Simulation summary

Task: estimate the r2SCAN+rVV10 result for Li2BiTaO6 (Pc).
Answer: calculated band gap Eg 1.8 eV

Task: estimate the r2SCAN+rVV10 result for monoclinic Rb4P2S6 (P2_1/c, No. 14).
Answer: calculated band gap Eg 3.3 eV

Q: What does HSE06 hybrid DFT give for orthorhombic SrCaNF (Pmmn, No. 59)?
A: The calculated band gap Eg is 2.6 eV.

Q: What does HSE06 hybrid DFT give for monoclinic gadolinium yttrium gallium oxide (GdY17Ga6O36) (Cm, No. 8)?
A: The calculated band gap Eg is 4.8 eV.

Task: estimate the HSE06 hybrid DFT result for Bi12RhTa2ReO28 (P1).
Answer: calculated band gap Eg 1.9 eV

Q: What does r2SCAN meta-GGA give for delafossite CoPdO2?
A: The calculated band gap Eg is 0.0 eV.
In the lab, it shows a band gap of 0 eV (delafossite, metallic, no gap).

Q: What does HSE06 hybrid DFT give for rhombohedral rubidium sodium indium oxide (RbNaIn2O4) (R-3m, No. 166)?
A: The calculated band gap Eg is 3.6 eV.

Task: estimate the r2SCAN meta-GGA result for orthorhombic intermetallic Ca3Cu2Ga9 (Immm, No. 71).
Answer: calculated band gap Eg 0.0 eV

Q: What does DFT (PBEsol) give for rhombohedral mercury titanium nitride (Hg3Ti6N4) (R-3m, No. 166)?
A: The calculated band gap Eg is 0.0 eV.

Task: estimate the HSE06 hybrid DFT result for monoclinic Bi2(SO4)2(S2O3) (Cc, No. 9).
Answer: calculated band gap Eg 4.8 eV

Task: estimate the r2SCAN meta-GGA result for orthorhombic CaMnGeO4 (Pnma, No. 62).
Answer: calculated band gap Eg 1.7 eV

Task: estimate the r2SCAN meta-GGA result for cubic iridium gallium germanide (Ir3Ga3Ge4) (Im-3m, No. 229).
Answer: calculated band gap Eg 0.0 eV